ordered Ga₀.₅Al₀.₅Sb [R3m] | AM05 | volume per atom 29.0 A^3/atom
Ge₂HfSnO₆ [P4/mmm] | SevenNet-l3i5 (machine-learned potential) | volume per atom 13.4 A^3/atom
Ba₂PbTi₃O₉ [P4/mmm], pressurized to 5 GPa | DFT-PBE | volume per atom 12.5 A^3/atom
PdCoO₂ delafossite, biaxial ε∥ = -1%, (0001) plane | PET-OMAD-S (machine-learned potential) | volume per atom 9.9 A^3/atom
ScHf2Zr [Pmm2] | DFT-PBEsol | volume per atom 22.0 A^3/atom
Li₂MnFeO₄ [I-4m2], uniaxially strained by +2% along [110] | DFT-PBE | volume per atom 9.1 A^3/atom
tetrataenite (NiFe), uniaxially strained by +1% along [001] | DFT (LDA) | volume per atom 10.4 A^3/atom; vs observed: unstrained NiFe (P4/mmm): volume = 11.49 Å³/atom (diffraction)
AgAu₂Sn [Pmm2], uniaxially strained by +2.4% along [010] | PET-OMat-S (machine-learned potential) | volume per atom 19.7 A^3/atom
Co₃PtGeSi₃ [Pm] | DFT-PBEsol | volume per atom 12.6 A^3/atom
Sn₄C₃Ge [R3m], biaxial ε∥ = +1.6%, (0001) plane | rev-vdW-DF2 | volume per atom 19.4 A^3/atom
rutile TiO₂ | rigid-ion Morse (force field) | volume per atom 10.5 A^3/atom; vs observed: volume = 10.39 Å³/atom (300 K, diffraction)
Ni2CuSn [P4/mmm], P4/mmm order with 33% unlike pairs | DFT-PBE | volume per atom 13.6 A^3/atom; vs observed: Ni2CuSn (Fm-3m): volume = 13.05 Å³/atom (diffraction)
Ti₂PdCu [Pmm2] | EAM (force field) | volume per atom 15.8 A^3/atom
TiCo₂Al [P4/mmm], uniaxially strained by -2.4% along [001] | DFT (LDA) | volume per atom 11.5 A^3/atom
Pb₃C₂Ge [P3m1] | DFT-PBE | volume per atom 23.4 A^3/atom
Ta₅MoC₆ [Cmmm] | MACE-MPA-0 (machine-learned potential) | volume per atom 11.1 A^3/atom
vacancy-ordered double perovskite Cs2SnCl6 [Fm-3m], -1% biaxial strain in the (001) plane | PET-OMAD-S+D3(BJ) (machine-learned potential) | volume per atom 27.9 A^3/atom; vs observed: unstrained Cs2SnCl6 (Fm-3m): volume = 30.97 Å³/atom (diffraction)
TaO₂ [Pa-3] | MACE-MPA-0 (machine-learned potential) | volume per atom 11.0 A^3/atom; vs observed: TaO2 (I41/a): volume = 11.31 Å³/atom (diffraction)
YIn2Ga9N12 [P1], -3% biaxial strain in the (010) plane | DFT-PBE | volume per atom 12.5 A^3/atom
Cd₃MnTe₄ [Pmm2] | DFT-r2SCAN | volume per atom 34.3 A^3/atom
InSc3O6 [Pm] | SevenNet-0 (machine-learned potential) | volume per atom 12.9 A^3/atom
ordered PtGe₀.₂₅Si₀.₇₅ [Pm], uniaxially strained by -0.8% along [010] | CHGNet 0.3.0 (machine-learned potential) (remark: doubtful: it relaxed to a cell whose proportions differ from the given one's by over 8%) | volume per atom 16.3 A^3/atom
Cs₂ZrI₆ [Fm-3m], biaxial ε∥ = +1.6%, (001) plane | PET-OMAD-S (machine-learned potential) | volume per atom 43.0 A^3/atom
HfRu₅N₆ [P-6m2] | DFT-PBEsol | volume per atom 13.3 A^3/atom
SrCaZrVO₆ [Pmmm] | DFT-PBEsol | volume per atom 12.4 A^3/atom
HfTaPd₂Si₄ [Pm], biaxial ε∥ = -1%, (100) plane | PET-OMat-S (machine-learned potential) | volume per atom 15.7 A^3/atom
Co₁₁Zn₆B₆ [Pmmm] | DFT-PBE | volume per atom 10.0 A^3/atom
MnFeAs [P4/nmm] | SevenNet-l3i5 (machine-learned potential) | volume per atom 13.2 A^3/atom; vs observed: volume = 14.00 Å³/atom (diffraction)
Zn₃S₂Se [P3m1] | Stillinger-Weber (force field) | volume per atom 20.9 A^3/atom
Na2CaNI [P4/mmm], +3% uniaxial strain along [100] | PET-OMat-S (machine-learned potential) | volume per atom 23.8 A^3/atom
ordered Hf₀.₅Ti₀.₅Ge₀.₅Si₁.₅ [C2] | DFT-PBE | volume per atom 15.7 A^3/atom
TaOTe [Cmmm] | PET-OMat-S (machine-learned potential) | volume per atom 18.9 A^3/atom